DFT results

[Stillinger-Weber (force field)] ordered Zn0.5Cd0.25Hg0.25Te [P-42m, #111] (remark: without LO-TO splitting): top optical phonon = 261 cm-1
[CHGNet 0.3.0 (machine-learned potential)] ordered Mg0.5Cd0.5Co2O3 [P3m1, #156] (remark: without LO-TO splitting): top optical phonon = 414 cm-1
[GGA-PBEsol] SnSrTi2O6 [P4mm, #99] (remark: without LO-TO splitting): top optical phonon = 798 cm-1
[GFN1-xTB (tight binding)] PbSi4C5 [I-4] (remark: without LO-TO splitting): top optical phonon = 743 cm-1
[GGA-PBE] CO2 (carbon dioxide) [P6222, #180] (remark: without LO-TO splitting): top optical phonon = 1183 cm-1; vs measured: CO2 (alpha-CO2 (cubic), Pa-3): highest zone-centre phonon 2344 cm⁻¹ (film, 65 K, infrared transmission spectroscopy)
[LDA] ordered Hf0.5Zr0.5S2 [P-3m1, #164] (remark: without LO-TO splitting): top optical phonon = 345 cm-1
[PET-OMAD-S (machine-learned potential)] ordered Sc0.875Al0.125N [Cmmm, #65] (remark: without LO-TO splitting): top optical phonon = 675 cm-1
[SevenNet-l3i5 (machine-learned potential)] BaSrHfPbO6 [F-43m, #216] (remark: without LO-TO splitting): top optical phonon = 751 cm-1
[MACE-MPA-0+D3(BJ) (machine-learned potential)] PtS2 (platinum disulphide) [P-3m1, #164] (remark: doubtful: it relaxed to a cell whose proportions differ from the given one's by over 8%; without LO-TO splitting): top optical phonon = 325 cm-1; vs measured: PtS2 (P-3m1): highest zone-centre phonon 343 cm⁻¹ (film, Raman)
[GGA-PBEsol] rhombohedral LaGaO3 [R-3c], -1.5% biaxial strain in the (0001) plane (remark: without LO-TO splitting): top optical phonon = 726 cm-1
[r²SCAN] Al4PAs3 [P-43m] (remark: without LO-TO splitting): top optical phonon = 401 cm-1
[PBE+D3(BJ)] SnTe2 (tin ditelluride) [P-3m1, #164], lattice fixed to that of PtTe2 (remark: without LO-TO splitting): top optical phonon = 197 cm-1
[PET-OMat-S (machine-learned potential)] Ta2In3 [P4/m, #83] (remark: without LO-TO splitting): top optical phonon = 171 cm-1
[PBE+D3(BJ)] ordered In0.5Ga0.5S0.5Se0.5 [P3m1, #156], +3.6% (0001) biaxial strain (remark: without LO-TO splitting): top optical phonon = 279 cm-1
[MACE-MPA-0 (machine-learned potential)] ScYN2 [I41/amd, #141] (remark: without LO-TO splitting): top optical phonon = 482 cm-1
[GGA-PBEsol] ZrSi5N8 [F-43m] (remark: without LO-TO splitting): top optical phonon = 1051 cm-1
[MACE-MPA-0 (machine-learned potential)] hcp Mg [P63/mmc], at 8 GPa (remark: without LO-TO splitting): top optical phonon = 290 cm-1; vs measured: Mg (hcp, P63/mmc) at ambient pressure: highest zone-centre phonon 7.23 THz (290 K, Γ3+ mode, from force-constant fit to measured phonon data)
[LDA] chalcopyrite AISe [I-42d, #122], -1% (001) biaxial strain (remark: without LO-TO splitting): top optical phonon = 214 cm-1; vs measured: unstrained AgInSe2 (I-42d): highest zone-centre phonon 219 cm⁻¹ (single crystal, polarised far-infrared reflectivity at room temperature)
[MACE-MPA-0 (machine-learned potential)] La2AuCuSe4 [Pma2, #28] (remark: without LO-TO splitting): top optical phonon = 193 cm-1
[PET-MAD-S 1.6 (machine-learned potential)] Ba2SbI [P4/mmm, #123] (remark: without LO-TO splitting): top optical phonon = 116 cm-1
[PET-OMat-S (machine-learned potential)] TaMoN2 [P-3m1] (remark: without LO-TO splitting): top optical phonon = 548 cm-1
[PET-OMat-S (machine-learned potential)] PtIrNi2Si4 [Pm] (remark: without LO-TO splitting): top optical phonon = 406 cm-1
[MACE-MPA-0+D3(BJ) (machine-learned potential)] Sr3ZrTi2O9 [P-3m1] (remark: without LO-TO splitting): top optical phonon = 843 cm-1
[PET-MAD-S 1.6 (machine-learned potential)] Y2Al3N5 [Immm, #71] (remark: without LO-TO splitting): top optical phonon = 775 cm-1
[rev-vdW-DF2] ω-columbium (remark: without LO-TO splitting): top optical phonon = 191 cm-1
[r²SCAN] AgCuPdSb [F-43m, #216], lattice fixed to that of AgCuPdAl (remark: without LO-TO splitting): top optical phonon = 207 cm-1
[MACE-MPA-0 (machine-learned potential)] AuAlSe2 [P3m1, #156] (remark: without LO-TO splitting): top optical phonon = 375 cm-1
[GGA-PBE] ordered ZnSe0.5Te0.5 [R3m, #160] (remark: without LO-TO splitting): top optical phonon = 199 cm-1
[EAM (force field)] Fe3PdPtNi [P3m1, #156] (remark: without LO-TO splitting): top optical phonon = 284 cm-1
[PET-MAD-S 1.6 (machine-learned potential)] ZrTi2NbN4 [Cmmm, #65] (remark: without LO-TO splitting): top optical phonon = 590 cm-1
[MACE-MPA-0+D3(BJ) (machine-learned potential)] t-elemental selenium, -3.6% (0001) biaxial strain, out-of-plane dimension fixed (remark: doubtful: it relaxed to a cell whose proportions differ from the given one's by over 8%; without LO-TO splitting): top optical phonon = 189 cm-1; vs measured: unstrained Se (trigonal, P3121): highest zone-centre phonon 237 cm⁻¹ (A1 mode, Raman scattering)
[PBE+D3(BJ)] PdAs2 (palladium diarsenide) [I4/mmm, #139], -1.2% (001) biaxial strain (remark: without LO-TO splitting): top optical phonon = 172 cm-1